HSE06 hybrid DFT run on Co2Pt6Cu5Ni3 in C2 finished: calculated VBM–CBM gap = 0.0 eV
SOGGA run on BaGa3, (10-11)-oriented film, about 7 Å thick finished: calculated VBM–CBM gap = 0.0 eV
HSE06 hybrid DFT run on ScZr8 in I4/mmm finished: calculated VBM–CBM gap = 0.0 eV
r2SCAN meta-GGA run on Sr2Ca2Sn3PbTe8 in C2/m finished: calculated VBM–CBM gap = 1.5 eV
HSE06 hybrid DFT run on V10Mo in C2/m, (100) surface, 15.9 Å film finished: calculated VBM–CBM gap = 0.0 eV
optB86b-vdW run on Cd2Cu3Ga in P6_3/mmc finished: calculated VBM–CBM gap = 0.0 eV
r2SCAN meta-GGA run on Co2PtNi2, (110)-oriented film, about 7 Å thick (on the ordered crystal's own axes), with Pd for the outermost Pt finished: calculated VBM–CBM gap = 0.0 eV
GGA-PBEsol run on Sr4Pt2Au in R-3m, (10-11) surface, 8.8 Å film finished: calculated VBM–CBM gap = 0.0 eV
GGA-PBEsol run on FeIrB in Fdd2 finished: calculated VBM–CBM gap = 0.0 eV
HSE06 hybrid DFT run on Ti2NbVO8 in Imm2, (010) surface, 9.8 Å film (remark: doubtful) finished: calculated VBM–CBM gap = 0.8 eV
rev-vdW-DF2 run on MoReSe4 in Cm, two-dimensional (2D) nanosheet, 2 layers finished: calculated VBM–CBM gap = 0.0 eV
r2SCAN meta-GGA run on silver gallium telluride in P2_1/c, (010) surface, 8.2 Å film finished: calculated VBM–CBM gap = 1.5 eV [expt.: bulk AgGaTe2 (I-42d): band gap 1.32 eV]
HSE06 hybrid DFT run on Lu2Au2In in P4/mbm, (100) surface, 3.9 Å film finished: calculated VBM–CBM gap = 0.0 eV
DFT-LDA run on Lu2PbCl2 in R-3m, two-dimensional (2D) nanosheet, 3 layers finished: calculated VBM–CBM gap = 0.0 eV
HSE12 run on SrZrPI in R3m, (11-20) surface, 8.1 Å film (remark: doubtful) finished: calculated VBM–CBM gap = 0.4 eV
r2SCAN meta-GGA run on ScInGa2O6 in Imm2 finished: calculated VBM–CBM gap = 3.0 eV